Computed values

DFT (PBEsol) gives Ti3MoC4 in R-3m a bulk modulus of 292 GPa.
DFT (PBEsol) gives PdSi in C2/m a bulk modulus of 166 GPa.
hybrid DFT (HSE06) gives CdSe in P63/mmc (remark: doubtful) a calculated bandgap of 0.98 eV. In experiments on CdSe (phase not stated), the band gap is 1.74 eV (bulk material).
DFT (PBEsol) predicts that CeRu2As2 in I4/mmm (+2% (001) biaxial strain, out-of-plane dimension fixed) has a spin polarization ratio near the Fermi energy of 62.41 %, a maximum spin magnetic moment on a single atom of 0.473 Bohr magnetons, a strain energy of 15.35 meV/atom and a mean in-plane stress σ∥ (positive = tensile) of 6.782 GPa.
DFT (PBEsol) predicts that ordered HgSe0.6Te0.4 in Imm2 has an average volume per atom of 31.2 A^3/atom.
DFT (PBEsol) predicts that Cr2AgN in Pmmn (remark: not the ground state; doubtful) has a maximum spin magnetic moment on a single atom of 2.076 Bohr magnetons.
hybrid DFT (HSE06) gives SrRh2Se6 in P-31m an average volume per atom of 23.2 A^3/atom.
DFT (PBEsol) gives Fe2Pd3Ni3 in Pmmm (-3% equibiaxial strain in (001)) a longest Fe–X distance (X = first-shell neighbor) of 2.674 Å and a strain perpendicular to the (001) plane of 3.542 %.
PET-OMat-S (machine-learned potential) gives Mn2Cu9Sb in P4/mmm an average volume per atom of 13.3 A^3/atom.
SevenNet-l3i5 (machine-learned potential) gives LaZrSbO6 in P312 a modulus of rigidity (Hill average) of 50.07 GPa, a VRH Young's modulus of 132.1 GPa, a C11 of 233.6 GPa, a C12 of 119.6 GPa, a C13 of 83.64 GPa and a C33 of 129.2 GPa.
DFT (r2SCAN) gives PtF2 in P4_2/mnm (remark: doubtful: a missing or small moment may come from starting with too little spin, or none) a density of states within about 0.2 eV of the Fermi energy of 0.761 states/eV per atom.
r2SCAN+SOC predicts that LaFe2Ge in P6_3/mmc has a density of states within about 0.2 eV of the Fermi energy of 0.755 states/eV per atom, a maximum spin magnetic moment on a single atom of 2.514 Bohr magnetons and a max. abs. orbital moment on a single atom of 0.052 Bohr magnetons.
DFT (r2SCAN) predicts that Y8CoAg2 in C2/m (+0.75% uniaxial strain along [001]) has a longest Ag–X distance (X = first-shell neighbor) of 3.383 Å and an average lateral strain of -0.249 %.
DFT (r2SCAN) predicts that δ-MoN in P63mc (at 20 GPa) has a calculated bandgap of 0.00 eV. Experimentally, MoN (P63mc) at ambient pressure has a band gap of 0 eV (a metal, no gap).
GW (G0W0@HSE06) predicts that ordered CuAl0.25Ga0.75O2 in P1 has a calculated bandgap of 1.91 eV.
GLLB-SC predicts that Al5GaP5As in Pmm2 (shear strain of +4.5% between the [001] and [010] directions) has a calculated bandgap of 2.22 eV.
PBEsol+DMFT gives PtCuF4 in Immm a maximum dynamically screened moment of a d shell in the paramagnetic state of 0.960 Bohr magnetons and a largest instantaneous d-electron local moment of 0.994 Bohr magnetons.
DFT-LDA gives ordered Al0.75Ga0.25O in C2 (+1% equibiaxial strain in (001)) a reciprocal of the direction-averaged inverse hole effective mass of 1.253 m_0.
MACE-MPA-0 (machine-learned potential) predicts that CdZn5SSe5 in P3m1 has an average volume per atom of 24.2 A^3/atom.
r2SCAN-L gives BaSc2B2O7 in Cmcm an electron effective mass of 1.24 m_0.
DFT (PBEsol) gives ordered In0.4Ga0.6As0.8Sb0.2 in I-4m2 ([100] axis strained uniaxially by -1%) a strain energy of 0.708 meV/atom and a σ_uniaxial (tensile > 0) of -0.849 GPa.
DFT (PBEsol) predicts that SnSc2Se2Te2 in C2 (C2 order) has an average volume per atom of 27.4 A^3/atom.
rev-vdW-DF2 gives Ti2HfS4Se2 in Cm an enthalpy of formation of -1.44 eV per atom.
r2SCAN+D3(BJ) gives C3H3BrN2O3 in P21/m (at 6 GPa) an average volume per atom of 9.3 A^3/atom.
DFT-LDA predicts that HfPtVS6 in P312 has a total magnetic moment per atom of 0.11 μB/atom.
SevenNet-l3i5 (machine-learned potential) gives Ni3Ag2Cu2 in I4mm an average volume per atom of 13.3 A^3/atom.
optB88-vdW predicts that Zr2IrRu3 in R-3m (+1.5% equibiaxial strain in (0001)) (remark: doubtful: the average over energy may be far from the value at the Fermi level itself, and can even change the other way) has a density of states within about 0.2 eV of the Fermi energy of 1.196 states/eV per atom.
PET-MAD-S 1.6 (machine-learned potential) gives RbAu2PSe4 in I222 an average volume per atom of 29.3 A^3/atom.
PBEsol+DMFT predicts that Ni2Cu in P-3m1 has a maximum dynamically screened moment of a d shell in the paramagnetic state of 0.288 Bohr magnetons, a largest instantaneous d-electron local moment of 1.019 Bohr magnetons and a quasi-particle mass in units of the bare band mass of 2.164.
DFT (r2SCAN) predicts that CrMoO6 in P4/mmm (under 2.5 GPa pressure) has a relative change in volume ΔV/V0 of -1.101 %.
RPA@r2SCAN predicts that TiNi2Pd in P4/mmm has an enthalpy of formation of -0.49 eV per atom.
DFT (PBEsol) predicts that PtCu6Ge in P-6m2 has an enthalpy of formation of -0.09 eV per atom.